We ran BEEF-vdW on tetragonal LiGaSe2 (P-4m2) and found that its volume per atom is 23.9 Å³/atom. In experiments on LiGaSe2 (Pna21), the volume is 22.98 Å³/atom (diffraction). When tetragonal Sr3AsIBr2 (P4/mmm) is calculated with PET-MAD-S 1.6 (machine-learned potential), the formation enthalpy is -2.09 eV per atom. When rhombohedral Cu2YBiO6 (R3) is calculated with PET-OMat-S (machine-learned potential), the arithmetic mean of the Voigt and Reuss shear moduli is 49.66 GPa, the isotropic Young's modulus in the Voigt–Reuss–Hill (VRH) scheme is 130.6 GPa, the second-order elastic constant C11 is 219.6 GPa, the second-order elastic constant C12 is 126.3 GPa, the second-order elastic constant C13 is 68.16 GPa and the second-order elastic constant C33 is 143.1 GPa. We ran PET-OMat-S (machine-learned potential) on Ni4GeSi (P4mm) and found that its volume per atom is 12.0 Å³/atom. We ran HSE on tetragonal YCuSi (P4/nmm) and found that its volume per atom is 18.5 Å³/atom. As measured, YCuSi (P63/mmc) has a volume of 18.49 Å³/atom (diffraction). When trigonal WRe3S6Te2 (P3m1) is calculated with rVV10, the density of states N(E) averaged over approximately EF ± 0.4 eV is 0.617 states/eV per atom, the spin polarisation of the electronic states near the Fermi level is 7.78 %, the arithmetic mean of the Voigt and Reuss shear moduli is 18.47 GPa, the isotropic Young's modulus in the Voigt–Reuss–Hill (VRH) scheme is 48.11 GPa, the second-order elastic constant C11 is 99.85 GPa and the second-order elastic constant C12 is 55.77 GPa. When tetragonal Rh3In (I4/mmm) is calculated with GGA-PBEsol, the electrical resistivity at 300 K is 50.6 uOhm cm. We ran GGA-PBEsol on perovskite KTaO3 (started as Pm-3m) and found that its mean high-frequency relative permittivity is 5.452, its polarization-averaged long-wavelength refractive index is 2.335 and its birefringence Δn (ne − no) is 0.000. When it is measured, the electronic permittivity is 4.592 and the refractive index is 2.24 (cubic perovskite, at 633 nm, 298 K). We ran GGA-PBEsol on Sr4Mn4SnGe3 (I4mm) (remark: not the ground state) and found that its K0 is 38 GPa. We ran MS-PBEl on orthorhombic CuAl (Pmmm) (on the lattice of PtAl) (remark: doubtful) and found that its mean Fermi speed is 8.888 10⁵ m/s. When tetragonal TaNbMo (I4/mmm) is calculated with GGA-PBEsol, the calculated band gap is 0.00 eV. When hexagonal BaPtCu4 (P-6m2) is calculated with PET-OMAD-S (machine-learned potential), the second-order elastic constant C44 is 44.94 GPa, the Poisson's ratio from the Hill-averaged bulk and shear moduli is 0.339, the longitudinal sound velocity vl (polycrystalline) is 3.833 km/s, the polycrystalline shear wave velocity is 1.894 km/s and the Debye temperature (elastic) is 247.4 K. When orthorhombic BiNbO4 (Cmc2_1) (-1% biaxial strain in the (001) plane) is calculated with r2SCAN+D3(BJ), the mean high-frequency relative permittivity is 5.875 and the polarization-averaged long-wavelength refractive index is 2.424. We ran PBEsol on HSE06 bands+SOC on rhombohedral Sb2S2Se (R3m) and found that its electron mobility averaged over all directions at room temperature is 290.3 cm²/(V s), its electron mobility in the ab plane at room temperature is 348.5 cm²/(V s), its μe,∥c (300 K) is 174.0 cm²/(V s), its μp at room temperature (isotropic average) is 129.7 cm²/(V s), its hole mobility in the ab plane at room temperature is 132.4 cm²/(V s) and its c-axis μp at room temperature is 124.4 cm²/(V s). When CsRbF2 (P4/mmm) is calculated with DFT-LDA, the formation enthalpy is -2.95 eV per atom. We ran GGA-PBEsol on orthorhombic Sr2IrRuFe2Si4 (C222) and found that its formation enthalpy is -0.60 eV per atom. We ran r²SCAN on trigonal Ni2AgGa2 (P-3m1) and found that its formation enthalpy is -0.11 eV per atom. We ran r²SCAN on rhombohedral ordered GaP0.4Sb0.6 (R3m) and found that its formation enthalpy is -0.26 eV per atom. We ran r²SCAN on orthorhombic ordered Zr0.5Ti0.5Si (Pmc2_1) and found that its density of states N(E) averaged over approximately EF ± 0.2 eV is 0.279 states/eV per atom and its relative energy vs. the Pmn21 polymorph is 22.44 meV atom⁻¹. We ran GGA-PBEsol on cubic HfZr3C (Pm-3m) and found that its formation enthalpy is -0.27 eV per atom. When rhombohedral ordered Bi2Se0.5Te2.5 (R-3m) is calculated with r2SCAN+rVV10, the volume per atom is 33.9 Å³/atom. We ran r²SCAN on trigonal Co2AlSi2 (P-3m1) and found that its a-axis length is 3.891 angstrom, its unit-cell edge length c is 4.583 angstrom, its mass per unit volume is 5.554 g cm⁻³ and its average nearest-neighbor distance ⟨dNN⟩ is 2.270 angstrom. We ran r²SCAN on tetragonal HfZrCo2As2 (P-4m2) and found that its formation enthalpy is -0.87 eV per atom. When NbGaF6 (P312) (-0.8% biaxial strain in the (0001) plane) is calculated with HSE03, the calculated band gap is 3.83 eV. When tetragonal LaOs2Al2B (P4/mmm) is calculated with GGA-PBEsol, the second-order elastic constant C33 is 260.0 GPa, the second-order elastic constant C44 is 84.56 GPa, the orientationally averaged unscreened plasma frequency is 2.809 eV, the free-carrier plasma energy in the ab plane is 2.611 eV, the Drude plasma energy ħω_p along the c axis is 3.169 eV and the orientation-averaged ρλ product is 26.24 10⁻¹⁶ Ω m². We ran GGA-PBEsol on hexagonal Sc2Sn (P6_3/mmc) (on the lattice of Ti2Sn) and found that its density of states N(E) averaged over approximately EF ± 0.2 eV is 1.255 states/eV per atom, its orientationally averaged unscreened plasma frequency is 3.905 eV, its free-carrier plasma energy in the ab plane is 2.735 eV, its Drude plasma energy ħω_p along the c axis is 5.549 eV, its orientation-averaged ρλ product is 9.682 10⁻¹⁶ Ω m² and its in-plane ρλ product is 18.02 10⁻¹⁶ Ω m². We ran HSE12s on SrSnNb2O8 (C2/m) and found that its calculated band gap is 6.10 eV. We ran PET-OMAD-S (machine-learned potential) on hexagonal Zr2S (P6_3/mmc) (+0.75% uniaxial strain along [0001]) and found that its lowest Γ-point phonon frequency excluding acoustic modes (imaginary reported as negative) is 63.93 cm⁻¹. We ran optPBE-vdW on hexagonal Ta2P3 (P-6m2) and found that its formation enthalpy is -0.62 eV per atom. We ran HSE on tetragonal MnCuZn6 (P4/mmm) (-1% biaxial strain in the (001) plane) and found that its magnetization M is 0.48 μB/atom. When BaY2O4 (Fd-3m) is calculated with PET-OMAD-S (machine-learned potential), the volume per atom is 17.3 Å³/atom. We ran revTPSS on hexagonal CaNi3Zn2 (P6/mmm) (remark: doubtful: it includes the strain energy of another functional's geometry) and found that its formation enthalpy is -0.22 eV per atom.